Within r2SCAN meta-GGA, MgHg2ZnTe4 (space group I-4) is found to have an average volume per atom of 33 Å3/atom. HgS (space group R3m) was studied in AM05, where its average volume per atom equals 26 Å3/atom. When HgS (F-43m) is measured, the volume is 25.05 Å³/atom (diffraction). RhNiSi₃Ge (space group Pm) was studied in r2SCAN meta-GGA, where its average volume per atom equals 15 Å3/atom. KRbMnF₅ (space group Pmmm) was studied in HSE06 hybrid DFT, where its average volume per atom equals 19 Å3/atom. Within PET-OMAD-S (machine-learned potential), Ca₂PdCuP₂ (space group P-6m2) (-1% equibiaxial strain in (0001)) is found to have an average volume per atom of 19 Å3/atom. Sr₂Ir (space group C2/m) was studied in PET-OMAD-S (machine-learned potential), where its average volume per atom equals 30 Å3/atom. CI4 (space group I-42m) was studied in HSE06+D3, where its average volume per atom equals 41 Å3/atom. La4Rh2Cu3Au (space group Cm) (+2% biaxial strain in the (001) plane) was studied in PET-MAD-S 1.6 (machine-learned potential), where its average volume per atom equals 23 Å3/atom. Zr₃Zn₄Si₂ (space group P-62m) was studied in HSEsol+SOC, where its average volume per atom equals 16 Å3/atom. Within EAM (force field), AgCu3 (space group C2/m) (-1.2% biaxial strain in the (001) plane) is found to have an average volume per atom of 13 Å3/atom. Within DFT (PBEsol), Sc2Ti2CdSb (space group I4mm) is found to have an average volume per atom of 20 Å3/atom. Within r²SCAN+D3(BJ), C₅H₁₀N₂O₇P₂ (space group P-1) (pressurized to 4 GPa) is found to have an average volume per atom of 8 Å3/atom. When C5H10N2O7P2 (P-1) at ambient pressure is measured, the volume is 9.14 Å³/atom (298 K, diffraction). NaCuI₆ (space group P-1) was studied in DFT (PBEsol), where its average volume per atom equals 39 Å3/atom. Within rev-vdW-DF2, WMo₂S₆ (space group P-6m2) is found to have an average volume per atom of 18 Å3/atom. cubic spinel ZnGa₂O₄ (+0.5% equibiaxial strain in (001)) was studied in r2SCAN meta-GGA, where its average volume per atom equals 10 Å3/atom. Within DFT (PBEsol), CoPtF₆ (space group R-3) is found to have an average volume per atom of 12 Å3/atom. When CoPtF6 (R-3) is measured, the volume is 12.46 Å³/atom (diffraction). LuZnGe (space group P6₃/mmc) was studied in OFR2 (remark: doubtful: it relaxed to a cell whose proportions differ from the given one's by over 8%), where its average volume per atom equals 19 Å3/atom. ScHf₂Fe₉ (space group R-3m) (+1.5% equibiaxial strain in (0001)) was studied in DFT (PBEsol), where its average volume per atom equals 13 Å3/atom. MgGeAs2 (space group I-42d) (at 0.5 GPa) was studied in vdW-DF2, where its average volume per atom equals 27 Å3/atom. ScAg₅ (space group C2/m) was studied in r2SCAN meta-GGA, where its average volume per atom equals 18 Å3/atom. Within DFT (PBEsol), Ba₂AuN (space group Cmcm) (+2% equibiaxial strain in (001)) is found to have an average volume per atom of 26 Å3/atom. Within rVV10, C2H6Cu (space group P21/c) is found to have an average volume per atom of 8 Å3/atom. Within PET-OMAD-S (machine-learned potential), K₂InSbI₆ (space group R3) is found to have an average volume per atom of 44 Å3/atom. TiPtTe₄ (space group P2/m) (pressurized to 6 GPa) was studied in r²SCAN+D3(BJ), where its average volume per atom equals 24 Å3/atom. Within HISS, ScMnGe (space group Pnma) (remark: not the ground state) is found to have an average volume per atom of 18 Å3/atom. Ni3InSnS2 (space group R-3m) was studied in HISS, where its average volume per atom equals 16 Å3/atom. Within PET-OMat-S (machine-learned potential), Ga₂Al₂NSb₃ (space group P3m1) is found to have an average volume per atom of 25 Å3/atom. Rh₄AuCd₃ (space group P4/mmm) was studied in r2SCAN meta-GGA, where its average volume per atom equals 16 Å3/atom. LaNi₃PtAl₆ (space group Amm2) was studied in SevenNet-0 (machine-learned potential), where its average volume per atom equals 16 Å3/atom. Within r²SCAN+rVV10, Mg₂Ga₂Te₂Se₃ (space group P-3m1) is found to have an average volume per atom of 26 Å3/atom. NiPtBi₃ (space group P2₁/m) was studied in DFT (PBEsol), where its average volume per atom equals 23 Å3/atom. ScPd₂Cd (space group Fm-3m) was studied in revTPSS, where its average volume per atom equals 17 Å3/atom.